Crystal	Space group	System	Functional	Result	observed
NiAl₂	No. 12	-	GGA-PBEsol	cell length a 12.81 angstrom; lattice parameter b 2.833 angstrom; length of lattice vector c 4.442 angstrom; density 4.728 g cm⁻³; average nearest-neighbor distance 2.479 angstrom; angle β between the conventional lattice vectors a and c 100.9 degrees	-
B2 HfRu	No. 221	-	GGA-PBE	cell length a 3.241 angstrom; density 13.63 g cm⁻³; average nearest-neighbor distance 2.807 angstrom; average distance from Hf to its 8 nearest neighbors 2.807 angstrom	a = 3.225 Å (diffraction)
BaSe	No. 139	-0.75% biaxial strain in the (001) plane	GGA-PBEsol	cell length a 4.617 angstrom; length of lattice vector c 6.575 angstrom	-
B₂Te₅	No. 87	silicon substituting for boron, site fraction 1/8	GGA-PBE	cell length a 7.999 angstrom; length of lattice vector c 6.231 angstrom; mean distance between the dopant and its 4 nearest neighbours 2.562 angstrom; per-atom volume change ΔV/V0 1.375 %	-
Ni₂Cu₃Al₅	No. 8	-	GGA-PBEsol	cell length a 11.80 angstrom; lattice parameter b 3.994 angstrom; length of lattice vector c 6.653 angstrom; density 5.596 g cm⁻³; average nearest-neighbor distance 2.425 angstrom; angle β between the conventional lattice vectors a and c 123.0 degrees	-
SnGe2Se2Te	P3m1	-	GGA-PBE	cell length a 4.147 angstrom; length of lattice vector c 10.71 angstrom	-
MgZnSi2O6	R3	Ga substituting for Si (site 2 of 2), 12.5% Ga	GGA-PBE	cell length a 4.836 angstrom; length of lattice vector c 13.85 angstrom; mean distance between the dopant and its 6 nearest neighbours 1.989 angstrom; per-atom volume change ΔV/V0 1.661 %	-
VTaSe₄	No. 187	-	PBE+D3(BJ)	cell length a 3.367 angstrom; length of lattice vector c 12.46 angstrom	-
InGaN2	Cm	-	GGA-PBEsol	cell length a 12.37 angstrom; lattice parameter b 3.344 angstrom; length of lattice vector c 8.011 angstrom; density 6.619 g cm⁻³; average nearest-neighbor distance 2.010 angstrom; angle β between the conventional lattice vectors a and c 105.1 degrees	-
ZrN	No. 139	-3% biaxial strain in the (001) plane	GGA-PBE	cell length a 3.153 angstrom; length of lattice vector c 4.656 angstrom	-
BaPtSi₃	No. 107	-	GGA-PBEsol	cell length a 4.391 angstrom; length of lattice vector c 9.944 angstrom	a = 4.408, c = 10.017 Å (single crystal, single-crystal X-ray diffraction)
TiS3	P21/m	Cl substituting for S (site 3 of 3), under +0.75% of biaxial strain in the (001) plane, 16.7% Cl	PBE+D3(BJ)	cell length a 4.934 angstrom; lattice parameter b 3.400 angstrom; length of lattice vector c 8.623 angstrom; d_avg (doped site to nearest atom) 2.432 angstrom; per-atom volume change ΔV/V0 -0.105 %	-
VNbO4	Imm2	N substituting for O (next to 1 Nb and 1 V), 12.5% N	GGA-PBEsol	cell length a 3.848 angstrom; lattice parameter b 6.001 angstrom; length of lattice vector c 8.963 angstrom; mean distance between the dopant and its 2 nearest neighbours 1.796 angstrom; per-atom volume change ΔV/V0 -1.653 %	-
Ta₂GaC MAX phase	No. 194	boron substituting for carbon, site fraction 1/8	GGA-PBEsol	cell length a 3.103 angstrom; length of lattice vector c 13.51 angstrom; mean distance between the dopant and its 6 nearest neighbours 2.193 angstrom; per-atom volume change ΔV/V0 0.508 %	-
TiSiC₂	No. 156	nitrogen substituting for carbon (site 2 of 8), site fraction 1/24	GGA-PBEsol	cell length a 3.184 angstrom; length of lattice vector c 21.10 angstrom; mean distance between the dopant and its 4 nearest neighbours 1.953 angstrom; per-atom volume change ΔV/V0 -0.388 %	-
CoP₃ skutterudite	-	zinc substituting for cobalt, 12.5% Zn-doped	GGA-PBEsol	cell length a 7.705 angstrom; mean distance between the dopant and its 6 nearest neighbours 2.382 angstrom; per-atom volume change ΔV/V0 2.620 %	-